* TlSe-type InGaSe₂: LDA formation enthalpy -0.5 eV atom⁻¹
* Pb₃GeSn₂ (Imm2): SevenNet-0 (machine-learned potential) (remark: doubtful: it relaxed to a cell whose proportions differ from the given one's by over 8%) B0 30 GPa
* ScGa₂Al₂N₅ (R3m): LDA calculated bandgap 2.7 eV
* Ta₃Mn₂Ga₆ (Pmmn): GGA-PBE volume per atom 15 Å³ per atom
* moncheite (platinum ditelluride): PBE+D3(BJ) average DOS within approximately ±0.2 eV of the Fermi level 0.421 states/eV per atom, direction-averaged ωp 4.995 eV, free-carrier plasma energy in the ab plane 5.210 eV, bare c-axis plasma frequency ωp,c 4.534 eV, direction-averaged ρλ 15.38 10⁻¹⁶ Ω m², basal-plane ρλ 14.67 10⁻¹⁶ Ω m² [observed: plasma energy 3.43 eV (in the basal plane, at 10 K, from infrared reflectivity, on a single crystal)]
* rhombohedral germanium telluride, uniaxial strain ∥ [112̄0]: +1.5%: PET-MAD-S 1.6 (machine-learned potential) (remark: without LO-TO splitting) highest-frequency Γ mode without LO–TO splitting 146 cm⁻¹ [observed: unstrained GeTe (rhombohedral, R3m): highest zone-centre phonon 140 cm⁻¹ (A1 mode, Raman)]
* gallium nitride (GaN), ε_biax = +0.75% in the (0001) plane: GW (G0W0@PBE) calculated direct gap Eg,dir 2.832 eV [observed: unstrained GaN (wurtzite, P63mc): band gap 3.39 eV (298 K)]
* B2 NiAl (Pm-3m), -1% uniaxial strain along [110]: GGA-PBE density 5.897 g/cc, avg. NN distance rNN 2.495 Å, d_min(Ni–first shell) 2.495 Å, longest center-to-vertex distance in the Ni coordination polyhedron 2.510 Å, average lateral strain 0.282 % [observed: unstrained NiAl (Pm-3m): density 5.9 g/cm³ (298 K)]
* MnLi2Sn (Fm-3m): LDA average DOS within approximately ±0.2 eV of the Fermi level 0.582 states/eV per atom, average Fermi velocity 4.487 10⁵ m/s, spin polarisation near the Fermi level -48.02 %, largest local spin magnetic moment μ_spin 3.545 μ_B
* L21-TiNi₂Al: MACE-MPA-0 (machine-learned potential) (remark: without LO-TO splitting) highest-frequency Γ mode without LO–TO splitting 289 cm⁻¹
* Ni4SiGe3 (Pm), +3.6% shear strain between [001] and [010]: GGA-PBEsol average DOS within approximately ±0.2 eV of the Fermi level 0.285 states/eV per atom, strain-induced change in total energy 4.706 meV/atom, shear stress 3.249 GPa
* SrPbHf₂O₆ (Amm2): HSE06@PBE calculated bandgap 4.6 eV
* monoclinic gadolinium oxide, ε_biax = -1.2% in the (001) plane: rigid-ion Morse (force field) volume per atom 15 Å³ per atom [observed: unstrained Gd2O3 (Ia-3): volume 15.70 Å³/atom (diffraction)]
* Mg₄SeTe₃ (P3m1), ε_biax = +0.5% in the (0001) plane: HSE06@PBE calculated bandgap 2.7 eV
* PbCd5Se6 (P3m1): MACE-MPA-0 (machine-learned potential) volume per atom 32 Å³ per atom
* IrCoNi₂Si₈ (P2/m): SevenNet-l3i5 (machine-learned potential) (remark: without LO-TO splitting) highest-frequency Γ mode without LO–TO splitting 369 cm⁻¹
* praseodymium(III) oxide (Pr₂O₃) (P3̄m1), +1% strain along [0001], no Poisson relaxation: HSE largest local spin magnetic moment μ_spin 1.892 μ_B
* VSSe, two-dimensional structure: HSE largest local spin magnetic moment μ_spin 1.292 μ_B
* YGa₃ (Pm3̄m): GGA-PBEsol polycrystalline Poisson's ratio ν (Hill average) 0.255, longitudinal wave velocity of the polycrystalline aggregate 4.540 km s⁻¹, isotropic aggregate VS 2.602 km s⁻¹, Debye temperature (elastic) 324.6 K
* CSi₇ (R3), -1.5% strain along [112̄0], no Poisson relaxation: GGA-PBEsol avg. NN distance rNN 2.069 Å, d_min(Si–first shell) 1.901 Å, longest center-to-vertex distance in the Si coordination polyhedron 2.361 Å
* La₂NiLiSb₄ (P4̄m2): MACE-MPA-0 (machine-learned potential) volume per atom 25 Å³ per atom
* Li₂CuGaAs₂ (R3m), at 10 GPa: GGA-PBE average DOS within approximately ±0.2 eV of the Fermi level 0.067 states/eV per atom
* ZrHfSe₄ (P4/mmm): GGA-PBE (remark: doubtful: it includes the strain energy of another functional's geometry) formation enthalpy -1.0 eV atom⁻¹
* quartz (silica) (P3₂21), -3.6% strain along [0001], no Poisson relaxation: GGA-PBE εs 5 [observed: unstrained SiO2 (hexagonal, P3121): static permittivity 4.5 (at 1 MHz)]